α-cobalt(II) iodide (P-3m1) by LDA → spin moment of Co 0.83 μB
Heusler Co2TiSn (Fm-3m) by PBE → spin moment of Co 1.07 μB, spin moment of Ti 0.04 μB [lab value: ordered moment 1.03 μB (for Co, Moment per Co)]
BaCoF4 (Cmc21) by LDA → spin moment of Co 2.38 μB [lab value: ordered moment 3.4 μB (for Co, 4.7 K)]
cobalt phosphorus trisulfide (CoPS3) (C2/m) by B3LYP (remark: it relaxed far from the starting structure) → spin moment of Co 2.57 μB [lab value: ordered moment 3.36 μB (for Co, at 4 K, by neutron diffraction, on a single crystal)]